Simulation summary

* RbCd4As3 in R-3m, (11-20) surface, 11.2 Å film: PBE work function 3.9 eV
* MoReS4 in Pmma, No. 51, isolated sheet, thickness 1 layer: r2SCAN work function 4.6 eV
* CuSnO2 in P4mm, No. 99, isolated sheet, 2L: LDA (remark: doubtful) work function 5.0 eV
* γ′-TaCo3, (111) facet, 10.4 Å thin film: PBEsol work function 5.0 eV
* W2MoSi6 in C2/m, No. 12, (100) facet, 17.6 Å thin film: rev-vdW-DF2 work function 5.0 eV
* ScSbSeTe2, neutral Se-on-Sb antisite in a sheet, 35-atom cell: r2SCAN (remark: doubtful) work function 5.4 eV
* PtNiSi2 in P4mm, No. 99, (110) facet, 6.9 Å thin film: LDA work function 5.2 eV
* MgPb3 in P-6m2, (11-20) surface, 5.3 Å film: optB88-vdW work function 3.8 eV
* Au2InGa2, (0001) slab, ca. 13 Å thick, in the ordered crystal's own setting, outermost Ga sites occupied by Sn: r2SCAN work function 4.2 eV
* Pd2Ni5 in C2/m, No. 12, (100) facet, 4.0 Å thin film: PBEsol work function 4.9 eV
* B27 titanium monosilicide, (010) facet, 9.1 Å thin film: r2SCAN work function 3.9 eV
* Hf3SSe3Te2 in Cm, sheet, 1 layer: LDA work function 5.3 eV
* Si2CGe in Cm, No. 8, (010) facet, 8.6 Å thin film: PBE work function 4.5 eV
* Co3Pd in Imm2, (100) surface, 3.9 Å film: PBEsol work function 4.7 eV
* indium(III) telluride in R-3m, No. 166, isolated sheet, 3L: LDA work function 5.5 eV
* ZrMoIr2Si2 in Pmc21, No. 26, (010) facet, 14.5 Å thin film: LDA work function 4.1 eV
* B1 titanium carbide, (110) facet, 9.2 Å thin film: vdW-DF2 work function 3.9 eV; vs observed: work function 3.7 eV ((110) face)
* WC-type molybdenum mononitride in P-6m2, No. 187, (11-20) facet, 4.3 Å thin film: PBEsol work function 4.1 eV; vs observed: MoN (phase not stated): work function 5.33 eV (capacitor top electrode material)
* Ti2CN in P4/mmm, No. 123, (110) facet, 4.2 Å thin film: PBEsol work function 3.3 eV
* HfVO4, (010) slab, ~13 Å thick ({110} of the parent tetragonal lattice), outermost O replaced by Se: PBEsol work function 5.2 eV
* ordered W0.6Mo0.4 in C2/m, No. 12, (001) facet, 14.9 Å thin film: PW91 work function 3.9 eV
* PtAu in P4/mmm, No. 123, (110) facet, 8.0 Å thin film: PBE work function 5.5 eV
* CoNiSi2 in P21, (001) surface, 13.3 Å film: PW91 work function 4.6 eV
* AlB2-type scandium diboride, (11-20) facet, 10.9 Å thin film: PBEsol work function 3.7 eV; vs observed: work function 5 eV (single crystal, (11-20) face, synchrotron X-ray photoemission)